Computed values

Task: estimate the DFT (r2SCAN) result for orthorhombic IrPd2Sb2Te in Pnma.
Answer: E_f -0.33 eV atom⁻¹

Task: estimate the r2SCAN+rVV10 result for rhombohedral Mg4Zn4P12ON24 in R3m.
Answer: E_f -0.84 eV atom⁻¹

Q: What does DFT (r2SCAN) give for orthorhombic MoGa2(001) surface in Fddd?
A: The surface energy per unit area is 1.58 J/m².

Q: What does r2SCAN+rVV10 give for triclinic AgGa5Se8 in P1?
A: The atomic volume is 24.4 Å³/atom.

Q: What does DFT (r2SCAN) give for K2Cr4O13 in P21/c?
A: The density ρ is 2.74 g/cm³, the energy relative to the most stable decomposition products is 22 meV per atom and the cohesive energy per atom is 4.64 eV atom⁻¹.
Experimentally, K2Cr4O13 (Pc) has a density of 2.66 g/cm³ (X-ray density, X-ray diffraction).

Task: estimate the hybrid DFT (HSE06) result for orthorhombic Ca8Sb2Te5 in Cmcm.
Answer: calculated Eg 1.64 eV

Q: What does DFT (r2SCAN) give for trigonal K2Sc6Se6S3(2-1-12) surface in P-31m?
A: The WF is 3.45 eV.

Task: estimate the DFT (r2SCAN) result for triclinic GaAl3Te6 in P1.
Answer: atomic volume 32.6 Å³/atom

Q: What does B3LYP give for triclinic Cu15Al16RhTe16S16 in P1 (remark: the magnetic order is undecided)?
A: The max. atomic moment is 1.28 μB and the spontaneous magnetization is 0.02 T.

Task: estimate the DFT (r2SCAN) result for scheelite-type KRuO4.
Answer: max. atomic moment 0.37 μB and spontaneous magnetization 0.00 T
In experiments on it, the ordered moment is 0.57 μB (for Ru, 3.5 K, neutron powder diffraction).

Q: What does hybrid DFT (HSE06) give for a neutral O vacancy in calcite-type AlBO3 in R-3c (O-rich)?
A: The formation energy E_f is 6.96 eV.

Q: What does DFT (r2SCAN) give for the (0001) surface of Sc4MoSnB8Sb in P3m1?
A: The surface energy per unit area is 0.32 J/m².

Task: estimate the r2SCAN0 result for trigonal Ba3Si6O12N2 in P-3.
Answer: atomic volume 13.7 Å³/atom

Task: estimate the r2SCAN+rVV10 result for tetragonal La5InSe4(001) surface in I4/m.
Answer: WF 2.82 eV

Task: estimate the G0W0 from r2SCAN (with r2SCAN's spin-orbit coupling added) result for hexagonal MoO3 in P-62m.
Answer: calculated direct bandgap Eg,dir (G0W0 with SOC) 3.87 eV and calculated G0W0+SOC direct–fundamental gap difference 0.44 eV

Q: What does DFT (r2SCAN) give for tetragonal V2Ru2OsTe in I-4m2?
A: The density ρ is 9.55 g/cm³, the cohesive energy per atom is 5.63 eV atom⁻¹ and the electronic DOS g(EF) is 0.293 per eV per atom.

Task: estimate the DFT (r2SCAN) result for orthorhombic RhPd2Au3Be4(001) surface in Amm2.
Answer: adsorption energy of intact H2 (r²SCAN) -0.73 eV

Q: What does r2SCAN+rVV10 give for tetragonal LiCuGaAlS4(101) surface in I-4?
A: The surface energy per unit area is 0.70 J/m².

Q: What does r2SCAN+rVV10 give for monoclinic ZnGa2Cl4 in P21/c?
A: The atomic volume is 26.9 Å³/atom.

Q: What does a learned potential, on a structure that the potential relaxed and DFT didn't give for triclinic Ba15GdMgSc15O40 in P1?
A: The volume after relaxation with a machine-learning interatomic potential instead of DFT is 15.27 Å³/atom, the formation energy from a machine-learning potential on its own relaxed structure without DFT relaxation is -3.501 eV atom⁻¹ and the energy relative to competing phases from a machine-learning potential, on a geometry optimized with the potential but not with DFT is 47 meV per atom.

Q: What does DFT (r2SCAN) give for hexagonal VPt3 in P63/mmc?
A: The net magnetization is 0.00 μ_B/atom.
When VPt3 (Pm-3m) is measured, the saturation moment per atom is 0.025 μB (4.2 K, high-field magnetization to 150 kOe).

Task: estimate the DFT (r2SCAN) result for hexagonal LuPdIn in P-62m.
Answer: calculated Eg 0.00 eV

Task: estimate the DFT (r2SCAN) result for orthorhombic Ba25PbF54 in Imm2.
Answer: E_f -4.04 eV atom⁻¹

Task: estimate the the study of adsorption in HSE06 (starting from r2SCAN's structures) result for monoclinic Bi8Cu7S15(001) surface in Pm.
Answer: HSE06-calculated hydrogen adsorption energy ΔE_H 0.08 eV, HSE06-calculated sulfur adsorption energy ΔE_S 1.09 eV and hydrogen adsorption energy minus sulfur adsorption energy with the HSE06 hybrid functional -1.01 eV